Calculated properties

monoclinic Cs2CdBr2Cl2 (space group P2_1/m, no. 11) by HSE06 -> calculated least direct gap 5.01 eV
trigonal Ra(PF6)2 (space group P-3m1, no. 164) by r2SCAN+rVV10 -> magnetic moment 0.00 μB/atom
tetragonal KAlF4 (space group P4/mbm, no. 127) by r2SCAN+rVV10 -> volume 12.7 Å³/atom [experiment: volume 13.05 Å³/atom (diffraction)]
Be4Si2O7F2 (space group Imm2) by PBE -> magnetic moment 0.00 μB/atom
triclinic Hg9O6Br2 (space group P-1, no. 2) by r2SCAN+D4 -> volume 19.5 Å³/atom
TlAgSe (space group Pnma) by PBE -> volume 25.4 Å³/atom [experiment: volume 25.11 Å³/atom (diffraction)]
tetragonal La2MgZn2 (space group P4/mbm, no. 127) by r2SCAN -> largest atomic moment 0.17 μB, magnetisation 0.11 T, size of the spin polarisation at Fermi level 24 %, lead of parallel spins over the best other order 13 meV per magnetic atom
orthorhombic NiSO4 (space group Cmcm, no. 63) by r2SCAN+U -> magnetisation 0.00 T, lead of parallel spins over the best other order -10 meV per magnetic atom
Cs2SF6 (space group Pc) by r2SCAN -> magnetic moment 0.00 μB/atom
orthorhombic NaNb2O4 (space group Pnnm, no. 58) by r2SCAN+rVV10 -> density 5.18 g/cm³, cohesive energy 6.31 eV/atom, states at Fermi level 0.46 per eV per atom
monoclinic YSb3F12 (space group Cm, no. 8) by r2SCAN+D3 -> volume 14.8 Å³/atom
Li2VF6 (space group P42/mnm) by r2SCAN+U (remark: the magnetic order is undecided) -> largest atomic moment 0.78 μB, magnetisation 0.13 T, lead of parallel spins over the best other order 0.0 meV per magnetic atom